Relaxed structures from a DFT study of interstitial Pd in Dy2O3 (Ia-3)

They can include metastable forms and reference structures, such as a clean host or a free molecule. Learned potentials proposed many of the starting structures, and made any amorphous part.

A periodic cell (Dy64O96Pd, charge +2, atomic moments summing to 1.9 μB), relaxed in r2SCAN:
161
Lattice="-10.5989 -10.5989 0 -10.5989 0 -10.5989 0 -10.5989 -10.5989" pbc="T T T"
O -12.144 -11.983 -20.07
O -14.77 -14.353 -19.813
O -17.263 -16.923 -19.708
Dy -13.587 -16.064 -18.554
Pd -13.248 -13.248 -18.548
Dy -12.91 -10.433 -18.542
Dy -16.064 -13.255 -18.21
Dy -10.577 -7.93 -18.196
O -17.287 -14.877 -17.377
O -14.514 -11.727 -17.444
O -9.234 -9.574 -17.389
O -16.951 -19.698 -17.274
O -14.847 -17.413 -17.269
O -11.727 -12.144 -17.283
O -14.353 -14.514 -17.026
O -19.702 -17.276 -16.94
O -12.077 -9.21 -16.919
Dy -13.237 -18.227 -15.876
Dy -15.907 -15.922 -15.884
Dy -18.567 -13.6 -15.876
Dy -10.584 -10.59 -15.874
Dy -7.948 -8.295 -15.9
Dy -13.255 -12.91 -15.733
O -14.409 -19.823 -14.854
O -17.383 -17.263 -14.871
O -9.107 -11.971 -14.856
O -14.408 -9.234 -14.873
O -12.102 -14.533 -14.83
O -11.638 -17.395 -14.528
O -16.923 -14.408 -14.533
O -14.877 -12.077 -14.51
O -9.571 -9.114 -14.534
O -11.641 -6.794 -14.52
O -14.526 -16.941 -14.407
O -19.82 -14.856 -14.403
O -9.228 -14.86 -14.402
O -11.969 -11.65 -14.384
O -6.679 -9.545 -14.405
Dy -15.903 -18.551 -13.589
Dy -10.577 -13.26 -13.57
Dy -2.99 -10.587 -13.267
Dy -12.897 -5.321 -13.268
Dy -18.202 -15.896 -13.248
Dy -12.908 -15.91 -13.23
Dy -13.6 -10.577 -13.229
Dy -8.289 -10.594 -13.245
Dy -10.594 -18.545 -12.908
Dy -15.904 -13.25 -12.893
Dy -5.321 -13.237 -12.928
Dy -10.601 -7.95 -12.903
O -11.971 -20.155 -12.09
O -9.219 -16.952 -12.092
O -14.525 -14.851 -12.099
O -17.276 -11.641 -12.094
O -6.67 -11.637 -12.096
O -11.974 -9.545 -12.099
O -9.234 -6.327 -12.084
O -11.638 -14.408 -11.965
O -20.173 -12.089 -11.964
O -9.554 -12.088 -11.974
O -14.856 -9.104 -11.977
O -4.26 -9.102 -11.97
O -6.353 -6.793 -11.979
O -11.619 -3.821 -11.987
O -17.398 -14.523 -11.652
O -3.796 -11.964 -11.667
O -9.105 -9.219 -11.652
O -12.088 -17.273 -11.644
O -6.791 -14.526 -11.642
O -14.403 -11.967 -11.645
O -12.089 -6.664 -11.624
Dy -13.242 -2.988 -10.765
Dy -7.95 -18.202 -10.597
Dy -15.895 -15.893 -10.601
Dy -10.597 -15.896 -10.594
Dy -13.245 -13.587 -10.595
Dy -18.528 -12.897 -10.621
Dy -7.967 -12.908 -10.611
Dy -15.895 -10.602 -10.596
Dy -10.603 -10.597 -10.596
Dy -5.305 -10.593 -10.604
Dy -13.247 -8.305 -10.605
Dy -2.661 -8.27 -10.621
Dy -7.946 -7.609 -10.604
Dy -10.575 -5.314 -10.608
O -9.099 -14.525 -9.551
O -12.095 -11.967 -9.554
O -17.393 -9.221 -9.557
O -6.796 -9.228 -9.56
O -14.42 -6.688 -9.578
O -3.81 -6.666 -9.559
O -9.084 -3.929 -9.548
O -9.546 -17.398 -9.223
O -14.854 -14.402 -9.23
O -16.944 -12.094 -9.23
O -6.368 -12.102 -9.234
O -11.646 -9.099 -9.226
O -1.051 -9.084 -9.228
O -9.556 -6.791 -9.227
O -11.967 -14.854 -9.102
O -9.232 -11.639 -9.109
O -14.53 -9.553 -9.104
O -3.934 -9.53 -9.095
O -6.674 -6.343 -9.11
O -11.983 -4.171 -9.054
O -9.21 -1.021 -9.12
Dy -10.602 -13.245 -8.288
Dy -15.92 -7.968 -8.301
Dy -5.311 -7.931 -8.29
Dy -10.433 -2.643 -8.287
Dy -8.305 -15.904 -7.951
Dy -7.628 -10.577 -7.96
Dy -2.989 -5.296 -7.952
Dy -18.192 -10.593 -7.948
Dy -12.909 -10.602 -7.946
Dy -8.27 -5.321 -7.938
Dy -10.587 -7.967 -7.608
Dy -5.296 -2.653 -7.61
O -14.529 -11.643 -6.796
O -9.224 -9.555 -6.789
O -11.963 -6.368 -6.803
O -1.368 -6.345 -6.794
O -6.666 -4.26 -6.789
O -9.552 -14.403 -6.668
O -11.643 -12.095 -6.668
O -6.342 -9.107 -6.671
O -4.252 -6.799 -6.673
O -9.53 -3.795 -6.664
O -6.814 -11.969 -6.351
O -12.088 -9.232 -6.339
O -9.102 -6.67 -6.338
O -3.803 -3.931 -6.344
O -6.799 -1.373 -6.347
Dy -10.602 -15.895 -5.303
Dy -13.251 -12.91 -5.303
Dy -10.601 -10.604 -5.298
Dy -5.323 -10.585 -5.29
Dy -7.952 -8.289 -5.294
Dy -2.651 -7.593 -5.293
Dy -10.593 -5.305 -5.294
Dy -5.295 -5.301 -5.302
Dy -7.931 -2.99 -5.288
Dy -5.301 -0.002 -5.304
O -1.495 -3.931 -4.253
O -9.099 -11.974 -4.247
O -6.793 -6.679 -4.246
O -9.545 -9.105 -3.919
O -6.343 -3.81 -3.925
O -4.26 -1.49 -3.933
O -11.971 -11.646 -3.8
O -6.664 -9.571 -3.815
O -3.924 -6.353 -3.8
Dy -10.593 -13.247 -3.006
Dy -5.297 -7.948 -2.996
Dy -8.295 -10.601 -2.651
Dy -7.609 -5.304 -2.653
O -3.929 -4.248 -1.515
O -6.327 -6.784 -1.365
O -9.114 -9.234 -1.028
Dy -10.59 -10.575 -0.014
Dy -5.314 -5.309 -0.024

A periodic cell (Dy64O96Pd, charge +4), relaxed in r2SCAN:
161
Lattice="-10.5989 -10.5989 0 -10.5989 0 -10.5989 0 -10.5989 -10.5989" pbc="T T T"
O -12.297 -12.04 -19.921
O -14.622 -14.202 -19.756
O -17.256 -16.904 -19.721
Dy -13.554 -16.135 -18.568
Pd -13.249 -13.249 -18.548
Dy -12.944 -10.363 -18.528
Dy -16.135 -13.269 -18.243
Dy -10.57 -7.93 -18.189
O -14.457 -11.876 -17.595
O -17.268 -14.904 -17.375
O -9.241 -9.594 -17.375
O -16.95 -19.686 -17.279
O -14.835 -17.388 -17.276
O -11.876 -12.296 -17.34
O -14.201 -14.457 -17.175
O -19.703 -17.286 -16.938
O -12.075 -9.229 -16.893
Dy -13.23 -18.237 -15.872
Dy -15.941 -15.969 -15.862
Dy -18.567 -13.608 -15.869
Dy -7.942 -8.301 -15.905
Dy -10.562 -10.556 -15.827
Dy -13.269 -12.944 -15.662
O -14.409 -19.817 -14.856
O -17.379 -17.263 -14.88
O -9.113 -11.967 -14.855
O -14.422 -9.241 -14.892
O -12.117 -14.549 -14.819
O -11.639 -17.395 -14.532
O -16.904 -14.423 -14.54
O -14.904 -12.076 -14.528
O -9.58 -9.118 -14.534
O -11.639 -6.794 -14.51
O -14.53 -16.942 -14.413
O -19.81 -14.859 -14.404
O -9.232 -14.858 -14.402
O -11.976 -11.662 -14.409
O -6.682 -9.54 -14.404
Dy -15.9 -18.562 -13.58
Dy -10.573 -13.268 -13.561
Dy -2.981 -10.58 -13.283
Dy -12.889 -5.329 -13.268
Dy -18.196 -15.892 -13.242
Dy -12.917 -15.918 -13.214
Dy -13.608 -10.57 -13.229
Dy -8.28 -10.598 -13.235
Dy -10.598 -18.535 -12.917
Dy -15.912 -13.251 -12.885
Dy -5.325 -13.23 -12.937
Dy -10.606 -7.956 -12.897
O -11.967 -20.155 -12.084
O -9.216 -16.958 -12.093
O -14.533 -14.849 -12.1
O -17.286 -11.639 -12.094
O -6.666 -11.64 -12.095
O -11.979 -9.547 -12.111
O -9.234 -6.319 -12.08
O -11.64 -14.414 -11.964
O -20.192 -12.075 -11.957
O -9.556 -12.089 -11.98
O -14.858 -9.105 -11.987
O -4.259 -9.103 -11.965
O -6.359 -6.794 -11.982
O -11.594 -3.823 -11.969
O -17.41 -14.518 -11.651
O -14.408 -11.965 -11.659
O -3.781 -11.948 -11.679
O -9.105 -9.216 -11.659
O -12.089 -17.279 -11.642
O -6.785 -14.531 -11.642
O -12.075 -6.658 -11.605
Dy -13.228 -2.955 -10.835
Dy -7.956 -18.197 -10.592
Dy -15.895 -15.892 -10.595
Dy -10.602 -15.895 -10.592
Dy -13.246 -13.585 -10.593
Dy -18.529 -12.889 -10.628
Dy -7.984 -12.918 -10.619
Dy -15.896 -10.602 -10.596
Dy -10.606 -10.603 -10.596
Dy -5.309 -10.59 -10.608
Dy -13.246 -8.313 -10.612
Dy -2.669 -8.261 -10.625
Dy -7.936 -7.618 -10.601
Dy -10.528 -5.337 -10.643
O -12.096 -11.966 -9.555
O -17.393 -9.211 -9.559
O -6.796 -9.233 -9.558
O -14.422 -6.67 -9.604
O -3.815 -6.665 -9.558
O -9.098 -14.533 -9.549
O -9.11 -3.922 -9.536
O -6.379 -12.117 -9.25
O -9.547 -17.411 -9.218
O -14.855 -14.401 -9.232
O -16.959 -12.09 -9.233
O -11.649 -9.098 -9.233
O -1.063 -9.11 -9.221
O -9.556 -6.786 -9.232
O -11.966 -14.855 -9.101
O -9.233 -11.641 -9.115
O -14.532 -9.539 -9.108
O -3.951 -9.519 -9.081
O -6.68 -6.343 -9.109
O -9.229 -0.995 -9.123
O -12.041 -4.022 -8.901
Dy -10.605 -13.246 -8.285
Dy -15.928 -7.969 -8.309
Dy -5.32 -7.915 -8.281
Dy -10.363 -2.63 -8.254
Dy -8.312 -15.912 -7.952
Dy -7.637 -10.573 -7.968
Dy -2.986 -5.294 -7.952
Dy -18.185 -10.586 -7.947
Dy -12.913 -10.605 -7.947
Dy -8.261 -5.326 -7.931
Dy -10.579 -7.984 -7.618
Dy -5.294 -2.653 -7.614
O -14.531 -11.643 -6.797
O -9.218 -9.556 -6.789
O -11.948 -6.38 -6.818
O -1.366 -6.36 -6.79
O -6.665 -4.258 -6.784
O -9.539 -14.408 -6.665
O -11.643 -12.097 -6.666
O -6.343 -9.113 -6.667
O -4.25 -6.801 -6.665
O -9.519 -3.782 -6.648
O -6.789 -11.976 -6.363
O -12.084 -9.234 -6.341
O -9.103 -6.666 -6.34
O -3.802 -3.933 -6.343
O -6.801 -1.366 -6.35
Dy -13.252 -12.913 -5.306
Dy -15.895 -10.603 -5.306
Dy -10.602 -10.606 -5.303
Dy -5.37 -10.562 -5.256
Dy -7.963 -8.281 -5.298
Dy -2.652 -7.586 -5.286
Dy -10.589 -5.309 -5.29
Dy -5.293 -5.296 -5.303
Dy -0.003 -5.298 -5.302
Dy -7.915 -2.982 -5.28
O -9.087 -11.98 -4.248
O -6.794 -6.683 -4.24
O -1.491 -3.934 -4.239
O -9.54 -9.105 -3.916
O -6.342 -3.81 -3.919
O -4.258 -1.485 -3.934
O -11.964 -11.649 -3.798
O -6.664 -9.58 -3.819
O -3.919 -6.352 -3.788
Dy -10.586 -13.246 -3.013
Dy -5.293 -7.943 -3.001
Dy -8.301 -10.606 -2.656
Dy -7.618 -5.301 -2.663
O -3.922 -4.237 -1.489
O -6.318 -6.781 -1.365
O -9.118 -9.235 -1.018
Dy -5.336 -5.343 -0.071
Dy -10.556 -10.529 -0.037

A periodic cell (Dy64O96Pd), relaxed in r2SCAN with forces of up to 0.15 eV/Å left:
161
Lattice="-10.5989 -10.5989 0 -10.5989 0 -10.5989 0 -10.5989 -10.5989" pbc="T T T"
O -12.138 -11.992 -20.174
O -14.865 -14.411 -19.826
O -17.274 -16.948 -19.697
Dy -13.6 -15.905 -18.55
Dy -12.914 -10.599 -18.548
Pd -9.939 -10.6 -18.545
Dy -15.893 -13.243 -18.206
Dy -10.63 -7.849 -18.191
O -17.256 -14.845 -17.389
O -14.53 -11.641 -17.391
O -16.919 -19.697 -17.26
O -14.852 -17.39 -17.267
O -11.668 -12.123 -17.254
O -9.265 -9.318 -17.162
O -19.687 -17.195 -16.917
O -14.392 -14.524 -16.948
O -12.14 -9.205 -16.921
Dy -13.243 -18.204 -15.899
Dy -15.88 -15.883 -15.891
Dy -18.538 -13.58 -15.901
Dy -13.248 -12.912 -15.895
Dy -5.282 -10.598 -15.866
Dy -10.641 -10.558 -15.796
Dy -7.936 -8.24 -15.834
O -12.086 -14.529 -14.851
O -14.39 -19.823 -14.847
O -17.356 -17.242 -14.829
O -9.113 -11.955 -14.837
O -14.409 -9.215 -14.842
O -11.636 -17.395 -14.531
O -16.933 -14.393 -14.53
O -14.853 -12.086 -14.528
O -11.639 -6.792 -14.518
O -14.508 -16.939 -14.401
O -19.813 -14.845 -14.396
O -9.228 -14.849 -14.407
O -11.982 -11.655 -14.367
O -6.657 -9.54 -14.381
O -9.534 -9.09 -14.446
Dy -15.875 -18.54 -13.577
Dy -10.594 -13.254 -13.579
Dy -18.194 -15.898 -13.248
Dy -12.893 -15.898 -13.248
Dy -13.597 -10.592 -13.247
Dy -8.285 -10.595 -13.224
Dy -2.998 -10.606 -13.249
Dy -12.908 -5.299 -13.248
Dy -10.594 -18.543 -12.917
Dy -15.874 -13.256 -12.919
Dy -5.309 -13.254 -12.91
Dy -10.601 -7.946 -12.884
O -11.982 -20.141 -12.128
O -9.229 -16.947 -12.089
O -14.508 -14.858 -12.095
O -17.256 -11.658 -12.115
O -6.667 -11.648 -12.088
O -11.974 -9.558 -12.091
O -9.214 -6.353 -12.099
O -11.636 -14.401 -11.965
O -20.133 -12.107 -12.049
O -9.553 -12.095 -11.963
O -14.851 -9.098 -11.973
O -4.254 -9.112 -11.968
O -6.334 -6.805 -11.966
O -11.639 -3.806 -11.977
O -17.356 -14.554 -11.667
O -3.809 -11.982 -11.654
O -12.086 -17.267 -11.645
O -6.805 -14.528 -11.645
O -14.39 -11.973 -11.649
O -9.103 -9.234 -11.613
O -12.107 -6.675 -11.643
Dy -18.535 -12.958 -10.663
Dy -7.97 -18.222 -10.584
Dy -15.88 -15.914 -10.605
Dy -10.592 -15.891 -10.597
Dy -5.316 -15.903 -10.602
Dy -13.243 -13.592 -10.596
Dy -7.949 -12.905 -10.594
Dy -15.881 -10.599 -10.63
Dy -10.601 -10.601 -10.592
Dy -5.293 -10.607 -10.594
Dy -13.247 -8.294 -10.597
Dy -2.65 -8.286 -10.602
Dy -7.939 -7.617 -10.595
Dy -10.595 -5.325 -10.611
Dy -13.263 -3.009 -10.61
O -9.102 -14.516 -9.55
O -17.342 -9.215 -9.576
O -6.789 -9.234 -9.552
O -14.407 -6.673 -9.559
O -9.088 -4.002 -9.579
O -12.098 -11.973 -9.55
O -3.793 -6.674 -9.548
O -9.262 -1.278 -9.332
O -9.553 -17.362 -9.212
O -14.852 -14.406 -9.229
O -16.918 -12.099 -9.237
O -6.345 -12.097 -9.224
O -11.649 -9.105 -9.224
O -1.07 -9.073 -9.243
O -9.55 -6.823 -9.23
O -11.971 -14.857 -9.1
O -9.228 -11.643 -9.099
O -14.526 -9.56 -9.106
O -3.932 -9.556 -9.105
O -6.657 -6.352 -9.106
O -11.99 -4.301 -9.129
Dy -10.599 -13.246 -8.288
Dy -5.294 -7.955 -8.29
Dy -15.878 -7.931 -8.3
Dy -10.629 -2.749 -8.306
Dy -8.278 -5.323 -7.957
Dy -8.278 -15.874 -7.94
Dy -17.981 -10.599 -7.95
Dy -12.909 -10.599 -7.948
Dy -7.608 -10.599 -7.948
Dy -3.001 -5.292 -7.945
Dy -10.599 -7.952 -7.609
Dy -5.279 -2.668 -7.597
O -14.525 -11.638 -6.791
O -9.228 -9.555 -6.798
O -11.971 -6.34 -6.797
O -1.391 -6.298 -6.768
O -6.676 -4.249 -6.798
O -9.55 -14.375 -6.667
O -11.648 -12.092 -6.673
O -6.344 -9.1 -6.673
O -4.266 -6.786 -6.67
O -9.553 -3.835 -6.685
O -6.788 -11.964 -6.345
O -12.098 -9.224 -6.347
O -9.102 -6.681 -6.346
O -3.809 -3.925 -6.338
O -6.743 -1.384 -6.322
Dy -10.595 -15.873 -5.285
Dy -13.247 -12.903 -5.3
Dy -10.601 -10.596 -5.305
Dy -5.293 -10.591 -5.303
Dy -7.949 -8.293 -5.303
Dy -2.665 -7.589 -5.286
Dy -10.592 -5.307 -5.3
Dy -5.316 -5.295 -5.295
Dy -7.97 -2.974 -5.314
O -9.103 -11.964 -4.284
O -6.805 -6.67 -4.252
O -1.508 -3.924 -4.254
O -9.553 -9.103 -3.934
O -6.365 -3.794 -3.934
O -4.252 -1.501 -3.925
O -11.974 -11.639 -3.806
O -6.667 -9.549 -3.809
O -3.942 -6.334 -3.795
Dy -10.601 -13.252 -3.013
Dy -5.309 -7.943 -2.987
Dy -8.285 -10.603 -2.673
Dy -7.616 -5.299 -2.649
O -3.942 -4.265 -1.503
O -6.365 -6.804 -1.365
O -9.113 -9.242 -1.06
Dy -10.64 -10.638 -0.099

A periodic cell (Dy64O96Pd, charge +1, atomic moments summing to 1 μB), relaxed in r2SCAN:
161
Lattice="-10.5989 -10.5989 0 -10.5989 0 -10.5989 0 -10.5989 -10.5989" pbc="T T T"
O -12.13 -11.987 -20.077
O -14.974 -14.497 -19.895
O -17.288 -16.964 -19.72
Dy -13.635 -16.036 -18.582
Pd -13.248 -13.249 -18.548
Dy -12.862 -10.461 -18.514
Dy -16.018 -13.284 -18.243
Dy -10.571 -7.921 -18.192
O -17.285 -14.878 -17.383
O -14.479 -11.698 -17.426
O -9.209 -9.533 -17.376
O -16.938 -19.706 -17.268
O -14.868 -17.414 -17.272
O -11.523 -11.999 -17.201
O -14.367 -14.51 -17.019
O -19.694 -17.26 -16.937
O -12.06 -9.171 -16.907
Dy -13.245 -18.219 -15.891
Dy -15.89 -15.894 -15.89
Dy -18.56 -13.596 -15.887
Dy -15.895 -10.609 -15.908
Dy -7.925 -8.272 -15.892
Dy -13.184 -12.869 -15.79
Dy -10.558 -10.546 -15.847
O -17.366 -17.249 -14.859
O -14.398 -9.239 -14.877
O -14.398 -19.822 -14.848
O -12.094 -14.519 -14.839
O -9.076 -11.952 -14.825
O -11.642 -17.391 -14.537
O -16.93 -14.397 -14.531
O -14.84 -12.093 -14.52
O -9.508 -9.053 -14.491
O -11.636 -6.791 -14.514
O -14.516 -16.933 -14.412
O -19.82 -14.853 -14.397
O -9.237 -14.858 -14.412
O -11.947 -11.63 -14.357
O -6.654 -9.536 -14.394
Dy -15.885 -18.539 -13.582
Dy -10.568 -13.247 -13.569
Dy -2.997 -10.597 -13.258
Dy -12.903 -5.316 -13.264
Dy -18.199 -15.89 -13.244
Dy -12.901 -15.9 -13.239
Dy -13.594 -10.582 -13.233
Dy -8.268 -10.577 -13.228
Dy -10.612 -18.557 -12.915
Dy -5.33 -13.25 -12.928
Dy -15.896 -13.248 -12.901
Dy -10.591 -7.931 -12.884
O -11.981 -20.163 -12.085
O -9.244 -16.961 -12.103
O -14.523 -14.852 -12.099
O -17.276 -11.644 -12.1
O -6.661 -11.639 -12.085
O -11.964 -9.545 -12.1
O -9.231 -6.31 -12.068
O -11.637 -14.4 -11.969
O -20.166 -12.1 -11.966
O -9.545 -12.082 -11.965
O -14.861 -9.107 -11.983
O -4.256 -9.106 -11.961
O -6.35 -6.792 -11.97
O -11.657 -3.805 -11.977
O -6.822 -14.545 -11.673
O -3.804 -11.978 -11.658
O -12.099 -17.274 -11.649
O -17.391 -14.523 -11.645
O -14.401 -11.971 -11.647
O -9.102 -9.212 -11.626
O -12.098 -6.66 -11.62
Dy -13.313 -3.029 -10.707
Dy -7.973 -18.225 -10.605
Dy -15.891 -15.894 -10.597
Dy -10.601 -15.898 -10.601
Dy -13.246 -13.589 -10.594
Dy -18.536 -12.901 -10.61
Dy -7.957 -12.915 -10.61
Dy -15.899 -10.609 -10.601
Dy -10.597 -10.596 -10.591
Dy -5.288 -10.6 -10.587
Dy -13.249 -8.315 -10.61
Dy -2.653 -8.278 -10.606
Dy -7.947 -7.598 -10.588
Dy -10.601 -5.289 -10.589
O -9.101 -14.528 -9.555
O -12.093 -11.971 -9.557
O -17.402 -9.237 -9.56
O -6.785 -9.225 -9.557
O -14.437 -6.727 -9.59
O -3.802 -6.666 -9.554
O -9.099 -3.918 -9.542
O -9.559 -17.39 -9.229
O -14.854 -14.399 -9.228
O -16.947 -12.097 -9.227
O -6.365 -12.092 -9.235
O -11.649 -9.103 -9.225
O -1.03 -9.084 -9.225
O -9.563 -6.782 -9.222
O -11.969 -14.855 -9.107
O -9.228 -11.647 -9.106
O -14.533 -9.57 -9.107
O -3.911 -9.536 -9.082
O -6.67 -6.34 -9.099
O -12.018 -4.2 -9.071
O -9.211 -1.02 -9.115
Dy -10.601 -13.25 -8.291
Dy -15.926 -7.977 -8.305
Dy -5.299 -7.938 -8.289
Dy -10.479 -2.614 -8.255
Dy -8.297 -15.907 -7.958
Dy -12.909 -10.608 -7.95
Dy -7.617 -10.589 -7.959
Dy -18.2 -10.59 -7.94
Dy -8.281 -5.309 -7.939
Dy -2.989 -5.29 -7.948
Dy -10.599 -7.96 -7.61
Dy -5.297 -2.648 -7.607
O -14.528 -11.642 -6.792
O -9.228 -9.559 -6.799
O -11.987 -6.362 -6.816
O -1.366 -6.328 -6.791
O -6.67 -4.251 -6.793
O -9.55 -14.4 -6.671
O -11.643 -12.098 -6.67
O -6.335 -9.116 -6.676
O -4.249 -6.795 -6.674
O -9.533 -3.806 -6.663
O -6.799 -11.98 -6.356
O -12.096 -9.232 -6.344
O -9.113 -6.673 -6.341
O -3.805 -3.927 -6.341
O -6.797 -1.37 -6.343
Dy -10.598 -15.888 -5.298
Dy -13.251 -12.908 -5.304
Dy -10.605 -10.603 -5.301
Dy -7.951 -8.3 -5.31
Dy -2.649 -7.583 -5.288
Dy -10.61 -5.298 -5.311
Dy -5.301 -5.302 -5.307
Dy -7.941 -2.983 -5.288
Dy -5.297 0 -5.297
O -9.106 -11.974 -4.254
O -6.796 -6.686 -4.273
O -1.497 -3.928 -4.252
O -9.548 -9.106 -3.928
O -6.353 -3.816 -3.934
O -4.261 -1.498 -3.929
O -11.974 -11.645 -3.799
O -6.667 -9.588 -3.83
O -3.934 -6.353 -3.798
Dy -10.601 -13.249 -2.998
Dy -5.307 -7.968 -3.014
Dy -8.298 -10.606 -2.654
Dy -7.63 -5.321 -2.67
O -3.951 -4.268 -1.541
O -6.39 -6.845 -1.407
O -9.131 -9.248 -1.04
Dy -5.34 -5.353 -0.051
Dy -0.009 -0.004 -0.008

A periodic cell (Dy64O96Pd, charge +3, atomic moments summing to 1 μB), relaxed in r2SCAN:
161
Lattice="-10.5989 -10.5989 0 -10.5989 0 -10.5989 0 -10.5989 -10.5989" pbc="T T T"
O -14.802 -14.384 -19.854
O -12.263 -12.037 -19.938
O -17.269 -16.931 -19.716
Dy -13.589 -16.116 -18.585
Pd -13.249 -13.248 -18.548
Dy -12.908 -10.381 -18.512
Dy -16.094 -13.284 -18.261
Dy -10.569 -7.918 -18.187
O -14.442 -11.843 -17.556
O -17.269 -14.895 -17.378
O -9.228 -9.566 -17.38
O -16.948 -19.695 -17.275
O -14.851 -17.395 -17.276
O -14.234 -14.46 -17.159
O -11.695 -12.112 -17.243
O -19.698 -17.274 -16.937
O -12.062 -9.191 -16.893
Dy -13.235 -18.232 -15.883
Dy -15.918 -15.938 -15.869
Dy -18.565 -13.6 -15.879
Dy -7.94 -8.292 -15.898
Dy -10.562 -10.567 -15.849
Dy -13.209 -12.901 -15.708
O -14.404 -19.817 -14.853
O -17.363 -17.249 -14.885
O -14.407 -9.245 -14.89
O -12.105 -14.539 -14.831
O -9.095 -11.965 -14.843
O -11.643 -17.399 -14.534
O -16.914 -14.407 -14.54
O -14.869 -12.087 -14.535
O -9.558 -9.095 -14.52
O -11.636 -6.787 -14.509
O -14.519 -16.935 -14.415
O -19.812 -14.853 -14.401
O -9.234 -14.86 -14.402
O -11.957 -11.646 -14.37
O -6.671 -9.534 -14.401
Dy -15.896 -18.55 -13.584
Dy -10.567 -13.259 -13.558
Dy -2.992 -10.588 -13.275
Dy -12.897 -5.321 -13.27
Dy -18.195 -15.89 -13.247
Dy -12.906 -15.909 -13.223
Dy -13.6 -10.576 -13.227
Dy -8.28 -10.584 -13.236
Dy -10.601 -18.546 -12.913
Dy -15.902 -13.249 -12.893
Dy -5.331 -13.237 -12.94
Dy -10.599 -7.943 -12.891
O -11.978 -20.161 -12.082
O -9.227 -16.963 -12.096
O -14.529 -14.852 -12.101
O -17.283 -11.644 -12.096
O -6.664 -11.636 -12.095
O -11.974 -9.541 -12.106
O -9.24 -6.297 -12.066
O -11.637 -14.411 -11.966
O -20.182 -12.09 -11.958
O -9.552 -12.084 -11.973
O -14.861 -9.111 -11.988
O -4.255 -9.098 -11.964
O -6.359 -6.791 -11.981
O -11.628 -3.811 -11.963
O -17.403 -14.519 -11.652
O -6.803 -14.532 -11.655
O -14.406 -11.97 -11.655
O -3.793 -11.958 -11.667
O -12.093 -17.279 -11.644
O -9.106 -9.209 -11.645
O -12.09 -6.654 -11.607
Dy -13.288 -2.996 -10.79
Dy -7.958 -18.205 -10.599
Dy -15.894 -15.89 -10.596
Dy -10.601 -15.897 -10.594
Dy -13.244 -13.587 -10.596
Dy -18.531 -12.897 -10.619
Dy -7.975 -12.912 -10.617
Dy -15.898 -10.608 -10.598
Dy -10.603 -10.599 -10.595
Dy -5.306 -10.585 -10.605
Dy -13.251 -8.318 -10.613
Dy -2.663 -8.264 -10.615
Dy -7.944 -7.604 -10.597
Dy -10.558 -5.316 -10.62
O -9.099 -14.53 -9.553
O -12.096 -11.969 -9.556
O -17.398 -9.223 -9.56
O -6.796 -9.226 -9.556
O -14.435 -6.707 -9.605
O -3.812 -6.663 -9.558
O -9.115 -3.915 -9.532
O -9.549 -17.401 -9.222
O -14.853 -14.397 -9.23
O -16.957 -12.095 -9.23
O -6.372 -12.102 -9.249
O -11.649 -9.101 -9.229
O -1.047 -9.102 -9.222
O -9.563 -6.78 -9.224
O -11.968 -14.853 -9.103
O -9.232 -11.641 -9.112
O -14.532 -9.56 -9.109
O -3.937 -9.523 -9.078
O -6.679 -6.338 -9.106
O -9.228 -1.003 -9.119
O -12.055 -4.055 -8.942
Dy -10.601 -13.246 -8.289
Dy -15.928 -7.98 -8.311
Dy -5.312 -7.919 -8.286
Dy -10.403 -2.614 -8.236
Dy -8.307 -15.909 -7.955
Dy -7.63 -10.582 -7.966
Dy -2.988 -5.292 -7.951
Dy -18.19 -10.588 -7.943
Dy -12.91 -10.606 -7.947
Dy -8.268 -5.316 -7.933
Dy -10.586 -7.979 -7.612
Dy -5.297 -2.651 -7.609
O -14.529 -11.644 -6.795
O -9.219 -9.56 -6.792
O -11.961 -6.375 -6.821
O -1.366 -6.338 -6.79
O -6.666 -4.257 -6.787
O -9.54 -14.402 -6.669
O -11.644 -12.1 -6.668
O -6.335 -9.118 -6.675
O -4.249 -6.797 -6.669
O -9.526 -3.796 -6.649
O -6.783 -11.983 -6.366
O -12.087 -9.235 -6.341
O -9.102 -6.672 -6.343
O -3.802 -3.929 -6.343
O -6.799 -1.368 -6.346
Dy -10.599 -15.889 -5.301
Dy -13.253 -12.91 -5.303
Dy -15.896 -10.6 -5.305
Dy -10.603 -10.607 -5.303
Dy -5.34 -10.581 -5.279
Dy -7.954 -8.293 -5.301
Dy -2.647 -7.58 -5.286
Dy -10.592 -5.313 -5.293
Dy -5.295 -5.299 -5.304
Dy -7.923 -2.986 -5.282
O -6.792 -6.689 -4.254
O -9.094 -11.978 -4.247
O -1.492 -3.928 -4.243
O -9.54 -9.107 -3.918
O -6.346 -3.814 -3.925
O -4.261 -1.487 -3.933
O -11.968 -11.645 -3.798
O -6.658 -9.601 -3.833
O -3.924 -6.357 -3.792
Dy -10.595 -13.248 -3.005
Dy -5.299 -7.955 -3.007
Dy -8.302 -10.607 -2.652
Dy -7.618 -5.314 -2.663
O -3.941 -4.251 -1.529
O -6.34 -6.803 -1.379
O -9.134 -9.248 -1.013
Dy -10.579 -10.559 -0.029
Dy -5.336 -5.331 -0.049
